{"formula": "tetragonal CuIn₂PSe₂", "sg": "I4̄m2, tetragonal", "xc": "HSE06+D3", "calculated band gap [eV]": 0.96}
{"formula": "Al2S3", "sg": "R-3c", "experimental value": "Al2S3 (P61): band gap 4.1 eV", "xc": "HSE", "calculated band gap [eV]": 3.40}
{"formula": "LiCdGaS3", "sg": "Cm", "xc": "HSE", "calculated band gap [eV]": 2.88}
{"formula": "Pr4Pt3Te", "sg": "P63/mmc", "xc": "HSE", "remark": "4f levels left out", "calculated band gap [eV]": 0.00}
{"formula": "ilmenite NaBiO3", "sg": "R-3", "experimental value": "band gap 2.6 eV", "xc": "r²SCAN", "calculated band gap [eV]": 1.72}
{"formula": "rhombohedral ZnCoF₆", "sg": "R3̄, rhombohedral", "xc": "HSE", "calculated band gap [eV]": 2.44}
{"formula": "monoclinic gadolinium sesquichloride", "sg": "C2/m, monoclinic", "experimental value": "band gap 0.85 eV (from slope of log resistivity vs 1/T, resistivity versus temperature)", "xc": "HSE", "calculated band gap [eV]": 1.14}
{"formula": "orthorhombic LuAP", "sg": "Pnma, orthorhombic", "xc": "HSE", "calculated band gap [eV]": 7.72}
{"formula": "orthorhombic Cu₃SbSe₃", "sg": "P2₁2₁2₁, orthorhombic", "experimental value": "Cu3SbSe3 (Pnma): optical gap 0.95 eV (roughly, from a Tauc plot for an indirect gap, at room temperature, by optical absorption, on a powder)", "xc": "r²SCAN+rVV10", "calculated band gap [eV]": 0.86}
{"formula": "trigonal CsKAg₂Te₂", "sg": "P3̄m1, trigonal", "xc": "DD-r²SCANH with spin-orbit coupling", "calculated band gap [eV]": 1.64}
{"formula": "TiO(SO4)", "sg": "Pnma", "xc": "DD-r²SCANH", "calculated band gap [eV]": 4.94}
{"formula": "orthorhombic lutetium tungstate", "xc": "r²SCAN", "calculated band gap [eV]": 5.12}
{"formula": "tetragonal ZrVSi", "sg": "P4/nmm, tetragonal", "xc": "r²SCAN+D4", "calculated band gap [eV]": 0.00}
{"formula": "rhombohedral MgCdTeSe", "sg": "R3m, rhombohedral", "xc": "HSE", "calculated band gap [eV]": 1.80}
{"formula": "triclinic DyMoO₄Br", "sg": "P1̄, triclinic", "xc": "HSE", "remark": "4f levels left out", "calculated band gap [eV]": 2.93}
{"formula": "rhombohedral Bi₆TeO₁₂", "sg": "R3̄, rhombohedral", "xc": "HSE", "calculated band gap [eV]": 3.52}